At the a learned potential, Reuss's bound at 300 K, on a structure that the potential relaxed and DFT didn't level, TaN (space group P-62m) shows a Reuss-averaged bulk modulus B_R at 300 K (ML potential) of 321 GPa. Measurements on it find a bulk modulus of 288 GPa (powder, synchrotron X-ray diffraction in a diamond anvil cell).